First-principles data

- Cd<sub>2</sub>Hf<sub>5</sub>N<sub>4</sub> (0001) (space group P6<sub>3</sub>/mmc): r2SCAN E<sub>vac</sub> − E<sub>F</sub> 4.31 eV
- Mg<sub>3</sub>FeO<sub>4</sub> (space group Pm-3m): r2SCAN D<sub>calc</sub> 4.21 g/cm³, ΔE vs. competing phases 73 meV/atom, E<sub>coh</sub> 5.16 eV atom⁻¹
- CoGaAl2 (space group Cmcm): r2SCAN D<sub>calc</sub> 5.48 g/cm³, ΔE vs. competing phases 98 meV/atom, E<sub>coh</sub> 3.92 eV atom⁻¹, density of states at the Fermi level 0.19 per eV per atom
- molybdic anhydride (space group R3): r2SCAN+U cell volume per atom 17.2 Å^3/atom; vs measured: MoO3 (Pnma): volume = 12.68 Å³/atom (293 K, diffraction)
- CsZn3I7 (space group P3m1): r2SCAN+rVV10 bulk modulus K 15 GPa
- BiTe2 (space group P-3m1), (10-10) surface: rev-vdW-DF2 surface energy 0.33 J/m^2
- ZrCoBi (space group F-43m), (110) surface, no spin: r2SCAN E<sub>vac</sub> − E<sub>VBM</sub> 4.07 eV
- Cs<sub>3</sub>Li<sub>2</sub>GeAs<sub>3</sub> (space group C2/m): rev-vdW-DF2 magnetic moment per atom 0.00 μB/atom
- Ac3Sb2N (space group Pnma): r2SCAN shear modulus μ 29 GPa, Young's modulus 71 GPa
- Li<sub>3</sub>CuMo<sub>2</sub>O<sub>8</sub> (space group R3): r2SCAN+U cell volume per atom 13.6 Å^3/atom
- Ti<sub>7</sub>Al<sub>13</sub> (space group P4/mmm): r2SCAN ΔE<sub>f</sub> -0.37 eV atom⁻¹
- BiSc<sub>2</sub>SbO<sub>8</sub> (010) (space group Imm2): HSE06, as a correction to r2SCAN+rVV10 (remark: about 0.5 eV more on a face of like energy) HSE06 ionization potential 8.63 eV, EA (HSE06) 6.81 eV
- MgIrO<sub>4</sub> (11-1) (space group P2<sub>1</sub>/c): r2SCAN surface energy 1.01 J/m^2
- CuSi17As3 (space group Pm): r2SCAN relative area of the most exposed facet family in the Wulff construction 67 %
- SrGdScZrS<sub>6</sub> (space group Pmc2<sub>1</sub>): r2SCAN cell volume per atom 22.0 Å^3/atom
- In<sub>3</sub>O<sub>4</sub> (space group Fd-3m): r2SCAN computed band-gap energy 0.00 eV
- Sb<sub>2</sub>Si<sub>2</sub>O<sub>7</sub> (001) (space group C2/m): r2SCAN E<sub>vac</sub> − E<sub>VBM</sub> 4.71 eV
- In<sub>4</sub>S<sub>3</sub> (space group Pnnm): r2SCAN computed band-gap energy 0.87 eV
- pre-perovskite lead(II) titanate (310): r2SCAN surface energy 0.50 J/m^2
- NaAgScInO<sub>4</sub> (space group P2<sub>1</sub>/m): r2SCAN bulk modulus K 116 GPa
- FeIr<sub>2</sub>Zn<sub>2</sub> (space group I4/mmm): r2SCAN shear modulus μ 92 GPa, Young's modulus 239 GPa
- NaLiS (space group P4/nmm): r2SCAN computed band-gap energy 3.88 eV
- Mn<sub>23</sub>B<sub>2</sub>C<sub>4</sub> (space group Imm2): r2SCAN formation energy E<sub>f</sub> of the most favorable swap defect between two different elements 2.63 eV
- Hf2C (space group P-3m1), (0001) surface: r2SCAN surface energy 1.85 J/m^2